Experimentally, KF (Fm-3m) has an ionisation energy of 10.44 eV (photoelectric threshold). We ran DFT (PBEsol) on the (110) surface of KF (Fm-3m) (7.5 Å film) and found that its ionization energy is 5.65 eV.
When the (11-20) surface plane of manganese zinc sulfide MnZnS2 (P3m1, no. 156) (3.8 Å thick film) is calculated with DFT (PBEsol) (remark: not the ground state), the ionization energy is 5.22 eV.
We ran DFT (PBE) on the (010) surface plane of Ge3Si2Sn (Imm2, no. 44) (hydrogen-terminated film, 18.4 Å thick) and found that its ionization energy is 4.20 eV.
When the (010) surface plane of ordered Hf0.5Zr0.5O2 (P21/m, no. 11) (5.4 Å thick film) is calculated with HSE06@PBE, the ionization energy is 6.99 eV.
When the (11-20) surface of ferroelectric LiTaO3 (R3c) (7.7 Å film) is calculated with DFT (PBE), the ionization energy is 6.98 eV.
We ran DFT-LDA on the (010) surface plane of ordered Bi2S1.5Te1.5 (Cm, no. 8) (8.4 Å thick film) and found that its ionization energy is 4.84 eV.
When the (100) surface plane of t-hafnium oxide (9.0 Å thick film) is calculated with SCAN, the ionization energy is 5.35 eV.
We ran RPBE on a nanosheet of tantalum rhodium sulfide TaRhS4 and found that its ionization energy is 5.84 eV.
When the (100) surface plane of Ag3PS4 (silver thiophosphate) (Pmn21, no. 31) (11.3 Å thick film) is calculated with HSE06@PBE, the ionization energy is 6.36 eV.
When the (110) surface of LiAsSe2 (C2/m) (10.8 Å film) is calculated with HSE06@PBE (remark: doubtful: the cells may differ in a second way, such as a distortion that only some of them made, so their differences needn't come from the stated change), the ionization energy is 5.24 eV.
When the (0001) surface plane of In2S3 (indium sulfide) (R-3c, no. 167) (11.9 Å thick film) is calculated with DFT (PBE), the ionization energy is 6.75 eV.
When SiO2 (amorphous) is measured, the ionisation energy is 9.4 eV. When the (110) surface plane of rutile-type silica (11.9 Å thick film) is calculated with PBE+D3, the ionization energy is 7.82 eV.
In the lab, MgO (Fm-3m) shows an ionisation energy of 6.7 eV (MIES). We ran HSE06@PBE on the (11-20) surface of h-MgO (P63/mmc) (7.0 Å film) and found that its ionization energy is 6.62 eV.
We ran vdW-DF-cx on a nanosheet of 1T-hafnium disulfide (P-3m1, no. 164) (5-layer-thick film) and found that its ionization energy is 6.19 eV.
We ran PBE+D3(BJ) on Ge(C) in a sheet of C (carbon) (1 in every 32 substituted) and found that its ionization energy is 4.57 eV.
In experiments on HgSe (F-43m), the ionisation energy is 5.8 eV (photoelectric threshold). When the (110) surface plane of zinc-blende mercury selenide (F-43m, no. 216) (4.3 Å thick film) is calculated with SCAN, the ionization energy is 5.52 eV.
We ran DFT (PBEsol) on the (100) surface plane of AsGaIn2P2 (Imm2, no. 44) (8.2 Å thick film) and found that its ionization energy is 5.10 eV.
When the (100) surface of In2Al3P4As (Imm2) (6.0 Å film) is calculated with DFT (PBE), the ionization energy is 5.54 eV.
We ran HSE06@PBE on the (010) surface of InGaAlP3 (Cm) (6.0 Å film) and found that its ionization energy is 5.92 eV.
When the (100) surface plane of AlAsGa2Sb2 (Imm2, no. 44) (8.6 Å thick film) is calculated with PBEsol+D3(BJ), the ionization energy is 4.69 eV.
Measurements on Sb2Se3 (orthorhombic, Pbnm setting, Pnma) find an ionisation energy of 5.13 eV ((100) face, XPS valence band edge and secondary electron cut-off). We ran r²SCAN+rVV10 on a sheet of rhombohedral Sb2Se3 (R-3m) (2 layers) and found that its ionization energy is 5.27 eV.
We ran DFT (PBE) on the (010) surface plane of Ge2N2O (Cmc21, no. 36) (5.8 Å thick film) and found that its ionization energy is 6.41 eV.
When a nanosheet of WSeS (tungsten sulfoselenide) (C2/m, no. 12) (2-layer-thick film) is calculated with HSE06@PBE, the ionization energy is 5.28 eV.
We ran optB88-vdW on the (001) surface plane of anatase-type zirconia (10.7 Å thick film) and found that its ionization energy is 5.92 eV.
In experiments on GeS (orthorhombic layered, Pnma), the ionisation energy is 5.74 eV (XPS). We ran HSE06@PBE on a nanosheet of orthorhombic germanium monosulfide (Pnma, no. 62) (1 monolayer) and found that its ionization energy is 5.29 eV.
When a nanosheet of CrGeTe3 (R-3, no. 148) (2-layer-thick film) is calculated with HSEsol, the ionization energy is 5.29 eV.
We ran DFT (PBE) on the (11-20) surface plane of ferroelectric lithium niobate (10.4 Å thick film) and found that its ionization energy is 6.69 eV.
In experiments on HgTe (F-43m), the ionisation energy is 5.5 eV (photoelectric threshold). We ran MS2 on the (110) surface plane of coloradoite (mercury telluride) (13.8 Å thick film) and found that its ionization energy is 4.96 eV.
When the (110) surface plane of beryllium tin phosphide BeSnP2 (I-42d, no. 122) (5.7 Å thick film) is calculated with BLYP, the ionization energy is 5.06 eV.
When a nanosheet of Mo3S2Se4 is calculated with DFT (PBEsol), the ionization energy is 5.53 eV.
We ran DFT (PBEsol) on the (11-20) surface plane of scandium thallium selenide ScTlSe2 (R-3m, no. 166) (3.9 Å thick film) and found that its ionization energy is 5.58 eV.
When the (010) surface of Na3AlGeSe (Ima2) (13.8 Å film) is calculated with PBE+D3(BJ), the ionization energy is 2.68 eV.